Within r2SCAN, kalsilite (KAlSiO4) [P63] is found to have a conduction-band effective mass of 0.50 mₑ. orthorhombic BaI2 [Pnma] was studied in PBEsol, where its lowest optical-branch frequency at the BZ center (negative for an imaginary mode) equals 29.57 cm^-1. C54-titanium disilicide (-1% axial strain in the [001] direction) was studied in PET-OMAD-S (machine-learned potential), where its volume equals 13.7 Å³/atom. When unstrained TiSi2 (Fddd) is measured, the volume is 14.14 Å³/atom (diffraction). Within r2SCAN, NaRbSe [F-43m] is found to have a calculated energy gap of 2.27 eV. WMoSe4 [Pmmn] (-4.5% uniaxial strain along [001]) was studied in r2SCAN+D3(BJ)-ATM, where its E_strain equals 25.89 meV per atom and its applied uniaxial stress (σ > 0 for tension) equals -9.083 GPa. Within PBEsol, Zn4SeS3 [P-43m] (under 10 GPa) is found to have a static dielectric constant of 8.3. Ta2O5 [Cmmm] (+1% biaxial strain in the (100) plane) was studied in HSE06@PBE, where its calculated energy gap equals 3.96 eV. Experimentally, unstrained Ta2O5 (phase not stated) has a band gap of 4.0 eV. MoWS4 [P-6m2] (ε_biax = +2.4% in the (0001) plane) was studied in PBEsol+SOC, where its calculated minimum vertical band gap equals 1.070 eV. Experiment gives unstrained Mo0.5W0.5S2 (alloy, 2H, P63/mmc) a smallest direct gap of 1.94 eV (80 K, reflectance spectroscopy). Within AM05, SnPb3Te4 [P4/mmm] (ε_biax = +2.4% in the (001) plane) is found to have a volume of 35.2 Å³/atom. Within LDA, PdGaMn6N2 [Fm-3m] is found to have a density ρ of 8.815 g/cm^3, a mean distance to the closest neighbouring atom of 1.998 Å, a lattice parameter along the a axis of 7.382 Å and an average nearest-neighbor distance at the 12-coordinate Pd site of 2.610 Å. V2Sc2GeSi [P4mm] (+2% axial strain in the [100] direction) was studied in PBE, where its c equals 7.212 Å, its density ρ equals 4.797 g/cm^3, its mean distance to the closest neighbouring atom equals 2.628 Å, its d_min(Ge–first shell) equals 2.607 Å, its longest Ge bond length in the first coordination shell equals 2.915 Å and its average Poisson strain equals -1.137 %. EuBi3 [P4/mmm] (+0.75% biaxial strain in the (001) plane) was studied in PBEsol (remark: doubtful: the k-mesh, or the interpolation on it, may be too coarse), where its lattice parameter along the a axis equals 4.932 Å, its c equals 4.918 Å, its mean distance to the closest neighbouring atom equals 3.482 Å, its d_min(Bi–first shell) equals 3.482 Å and its longest Bi bond length in the first coordination shell equals 3.488 Å.